TiSi2O6 in C2, #5, -1% biaxial strain in the (001) plane
functional: CHGNet 0.3.0 (machine-learned potential)
cell volume per atom: 16 Å3/atom

ZrCo3B2 (zirconium cobalt boride) in P6/mmm, #191, -1% uniaxial strain along [11-20]
functional: GGA-PBE
cell volume per atom: 10 Å3/atom
observed: unstrained ZrCo3B2 (P6/mmm): volume 10.39 Å³/atom (diffraction)